C2H4Sb4 in P21/c (biaxially strained by -1% in the (010) plane) was studied in r2SCAN+D3(BJ), where its maximum distance from C to its first-shell neighbors equals 2.284 angstrom and its out-of-plane strain ε⊥ for the (010) orientation equals 0.711 %.
Zr2GePTe2 in P-4m2 (on the lattice of Zr2GeAsTe2) was studied in rSCAN, where its reflectance R at λ = 589 nm equals 48.44 %, its index of refraction at 589 nm equals 4.029, its imaginary refractive index (589 nm) equals 2.443, its index of refraction at 193 nm equals 1.488 and its imaginary refractive index (193 nm) equals 2.549.
Within PBEsol+DMFT, FeNiS in P-3m1 is found to have a highest long-lived on-site d-electron moment in the paramagnetic (PM) phase of 0.565 Bohr magnetons, a largest unscreened (instantaneous) d-shell local moment of 1.856 Bohr magnetons and a m*/m_band of 1.673.
Within DFT-HSE06, TaMnPd6 in P4/mmm (P = 10 GPa) is found to have a K0 of 231 GPa.
Within DFT-r2SCAN, Zn2SiS4 in I-42d is found to have a hole eff. mass (directional harmonic avg.) of 1.588 m0.
Np2Rh2Sn in P4/mbm was studied in PET-OMat-S (machine-learned potential), where its atomic volume equals 20.8 Å^3/atom.
Y3In3Si in Imm2 was studied in DFT-PBEsol, where its crystal density equals 6.089 g/cm^3, its mean NN distance equals 2.834 angstrom, its lattice constant a equals 4.152 angstrom, its unit-cell parameter b equals 4.374 angstrom, its c-axis lattice parameter equals 19.20 angstrom and its mean distance between the Y site and its first-shell neighbors equals 3.225 angstrom.
Within DFT-HSE06, FeAu7 in I4/mmm is found to have a D(E) averaged from about 0.4 eV below to about 0.4 eV above EF of 0.298 states/eV per atom and a largest on-site spin moment of 3.735 Bohr magnetons.
Hf2FePtSb2 in I-42d was studied in ωB97X, where its calculated lowest direct bandgap equals 5.769 eV.
Within DFT-PBEsol, Hf3TiBi2As2 in P-3m1 (ordered P-3m1 structure with 50% unlike-atom pairs) is found to have an atomic volume of 21.2 Å^3/atom.
Ni3Cd in I4/mmm (at the lattice parameters of Ni3Zn) was studied in BEEF-vdW, where its D(E) averaged from about 0.2 eV below to about 0.2 eV above EF equals 0.947 states/eV per atom, its spin polarisation near the Fermi level equals -50.82 % and its largest on-site spin moment equals 0.311 Bohr magnetons.
TiPd austenite (P = 5 GPa) was studied in MACE-MPA-0 (machine-learned potential), where its atomic volume equals 15.6 Å^3/atom. As measured, TiPd (Pm-3m) at ambient pressure has a volume of 16.08 Å³/atom (diffraction).